DFT results

r²SCAN run on Pd₅CaSe (#123) (remark: without LO-TO splitting) finished: highest zone-center phonon = 229 cm-1
GGA-PBE run on Al2O3 (R3m), +1.6% uniaxial strain along [0001] (remark: without LO-TO splitting) finished: highest zone-center phonon = 833 cm-1 [expt.: unstrained Al2O3 (corundum, R-3c): highest zone-centre phonon = 751 cm⁻¹ (ceramic, Raman backscattering)]
PBE+D3(BJ) run on In₃NAs₂ (#119) (remark: without LO-TO splitting) finished: highest zone-center phonon = 376 cm-1
MEAM (force field) run on fluorite-type PtAl₂ (#225) (remark: without LO-TO splitting) finished: highest zone-center phonon = 400 cm-1
PET-OMAD-S (machine-learned potential) run on TaMo₃N₄ (#10) (remark: without LO-TO splitting) finished: highest zone-center phonon = 608 cm-1
MACE-MPA-0 (machine-learned potential) run on Ni₃Cu₃Sn₂ (#38) (remark: without LO-TO splitting) finished: highest zone-center phonon = 217 cm-1
LDA run on IrRhAl₂ (#123), +1% (001) biaxial strain (remark: without LO-TO splitting) finished: highest zone-center phonon = 432 cm-1
GGA-PBEsol run on Ti₂ZnSn (#47), pressure: 1.5 GPa (remark: without LO-TO splitting) finished: highest zone-center phonon = 272 cm-1
SevenNet-l3i5 (machine-learned potential) run on Mg4AsCl5 (P-62m) (remark: without LO-TO splitting) finished: highest zone-center phonon = 325 cm-1
PET-OMat-S+D3(BJ) (machine-learned potential) run on FeB₂ (#62), (010) biaxial strain, ε_∥ = +2%, ε_⊥ = 0 (remark: without LO-TO splitting) finished: highest zone-center phonon = 935 cm-1
PET-OMAD-S+D3(BJ) (machine-learned potential) run on monoclinic InSe, +1.5% [010] uniaxial strain (remark: without LO-TO splitting) finished: highest zone-center phonon = 220 cm-1 [expt.: unstrained InSe (γ (3R), R3m): highest zone-centre phonon = 225 cm⁻¹ (single crystal, A1 nonpolar mode, Raman scattering)]
GGA-PBEsol run on ordered Hf₀.₅Ti₀.₅O₂ (#7), -0.8% (001) biaxial strain (remark: without LO-TO splitting) finished: highest zone-center phonon = 781 cm-1
GGA-PBEsol run on Ge₃S₂Se (#164) (remark: without LO-TO splitting) finished: highest zone-center phonon = 254 cm-1
GGA-PBE run on Bi₃AlO₆ (#146) (remark: without LO-TO splitting) finished: highest zone-center phonon = 591 cm-1
LDA run on Bi, ultrathin sheet (remark: without LO-TO splitting) finished: highest zone-center phonon = 150 cm-1
GGA-PBEsol run on alpha-CsReO₄ (#141) (remark: without LO-TO splitting) finished: highest zone-center phonon = 977 cm-1